Simulation summary

| formula | space group | case | method | result | lab value |
|---|---|---|---|---|---|
| LaB6 | Pm-3m | on the lattice of YB6 | SevenNet-l3i5 (machine-learned potential) | GH 91.19 GPa; isotropic Young's modulus in the Voigt–Reuss–Hill (VRH) scheme 238.1 GPa; elastic stiffness coefficient c11 408.2 GPa; elastic stiffness coefficient c12 101.4 GPa; elastic stiffness coefficient c44 63.49 GPa; ν_VRH 0.305 | unstrained LaB6 (Pm-3m): Young's modulus 400 GPa, C11 453.3 GPa (single crystal, 300 K, sound velocity), C12 18.2 GPa (single crystal, 300 K, sound velocity), C44 84 GPa (single crystal, 200 K, ultrasonic), Poisson's ratio 0.2 |
| HfB2 | P6/mmm | on the lattice of AlB2 | PET-OMAD-S (machine-learned potential) | GH 309.9 GPa; isotropic Young's modulus in the Voigt–Reuss–Hill (VRH) scheme 743.9 GPa; elastic stiffness coefficient c11 840.5 GPa; elastic stiffness coefficient c12 145.5 GPa; elastic stiffness coefficient c13 286.1 GPa; elastic stiffness coefficient c33 612.2 GPa | unstrained HfB2 (P6/mmm): Young's modulus 500 GPa (polycrystal); unstrained HfB2 (hexagonal, P6/mmm): shear modulus 236 GPa (average shear modulus) |
| Si3C2Ge | P63mc | - | PET-OMat-S (machine-learned potential) | GH 60.52 GPa; isotropic Young's modulus in the Voigt–Reuss–Hill (VRH) scheme 158.1 GPa; elastic stiffness coefficient c11 213.4 GPa; elastic stiffness coefficient c12 86.20 GPa; elastic stiffness coefficient c13 97.76 GPa; elastic stiffness coefficient c33 237.8 GPa | - |
| SnTiBa2O6 | Fm-3m | - | rigid-ion Morse (force field) | GH 88.35 GPa; isotropic Young's modulus in the Voigt–Reuss–Hill (VRH) scheme 223.5 GPa; elastic stiffness coefficient c11 240.0 GPa; elastic stiffness coefficient c12 117.8 GPa; elastic stiffness coefficient c44 113.2 GPa; ν_VRH 0.265 | - |